Calculated properties

DFT (r2SCAN) gives B2 Ni3 Sc1 (space group P6/mmm) a shear modulus μ of 113 GPa and a Young modulus of 290 GPa.
DFT (r2SCAN) predicts that B2 Ir3 Si1 Zr3 (space group P-62m) has a shear modulus μ of 132 GPa and a Young modulus of 335 GPa.
DFT (r2SCAN) predicts that C2 O1 Ti3 (space group P6_3/mmc) has a net spin moment of 0.00 μB/atom.
hybrid DFT (HSE06) predicts that Cd1 Hg2 Se3 (space group Cc) has a calculated energy gap of 0.37 eV.
DFT (r2SCAN) gives Mo1 O32 Sn2 Ta1 Zr12 (space group Fmm2) a volume of 11.5 Å³ per atom.
r²SCAN+rVV10 gives Bi17 Gd1 Sb6 Se36 (space group Pm) a heat of formation of -0.44 eV per atom.
HSE06 with spin-orbit coupling gives Bi2 S4 Sn1 (space group R-3m) a calculated energy gap of 0.62 eV. As measured, Bi2 S4 Sn1 (hexagonal) has a band gap of 0.54 eV.
DFT (PBEsol) gives the H2 Ru1 Th1 Zn1(10-12) surface (space group P6_3/mmc) an E_surf of 1.15 J/m².
G0W0 with spin-orbit coupling predicts that Br2 Cl4 K2 Pb1 Sn1 (space group P2_1/c) has a calculated energy gap of 2.60 eV.
DFT (r2SCAN) gives the Al2 O7 Si2(101) surface (space group Pnma) an ionization potential (IP) of 8.04 eV.
DFT (r2SCAN) gives Ge3 Lu3 Ru2 (space group Cmcm) a shear modulus μ of 67 GPa and a Young modulus of 169 GPa.
DFT (r2SCAN) gives Mn1 O5 Ti2 (space group C2/c) an elongation of the crystal's equilibrium form of 1.05, a flatness of the Wulff polyhedron of 1.22, a proportion of the equilibrium particle surface occupied by the dominant facet type of 28 %, a Wulff-averaged surface energy of 1.07 J/m² and a nanoparticle formation energy (size 5 nm) of -2.883 eV per atom.
DFT (r2SCAN) predicts that ScHf5N4 (space group C2/m) has a mass density of 11.90 g cm⁻³, an energy relative to competing phases of 78 meV/atom, an E_coh of 7.09 eV per atom and a D(E_F) of 0.33 per eV per atom.
DFT-LDA gives La2 Ni1 P1 (space group Cmcm) a mass density of 6.25 g cm⁻³ and a D(E_F) of 0.56 per eV per atom.
r²SCAN+rVV10 predicts that Pb1 S4 Tl2 Zr1 (space group C2/c) has a volume of 25.4 Å³ per atom. In experiments on it, the volume is 25.31 Å³/atom (296 K, diffraction).
DFT (r2SCAN) gives the (20-21) surface of BaIr2P2 (space group P3221) (remark: may be polar) an E_surf of 1.08 J/m².
DFT (r2SCAN) predicts that Rb13K4CuC18O18N18 (space group C2) has a heat of formation of -1.07 eV per atom.
r²SCAN+U+rVV10 gives Cr3 Fe2 O12 (space group R-3) a largest atomic magnetic moment of 3.97 Bohr magnetons, a J_s of 0.00 T and a FM stabilisation energy against the most favourable competing order of -10 meV per magnetic atom.
DFT (r2SCAN) gives Fe2AlB2 (space group Cmmm) a heat of formation of -0.32 eV per atom.
DFT (r2SCAN) gives the (11-20) surface of Ni4Zn2AlGe (space group R-3m) (no spin) an E_surf of 1.44 J/m².
DFT (r2SCAN) gives pyrochlore iridate Nd2Ir2O7 a shear modulus μ of 83 GPa and a Young modulus of 220 GPa.
r²SCAN+rVV10 gives F6 S1 Sn4 (space group R3) a heat of formation of -2.05 eV per atom.
DFT (r2SCAN) predicts that F1 La6 N5 (space group C2/m) has a net spin moment of 0.00 μB/atom.
DFT (r2SCAN) predicts that a neutral oxygen vacancy defect in Li2 O4 Zn1 Zr1 (space group I-4m2) (O-rich) has a defect formation energy of 5.09 eV.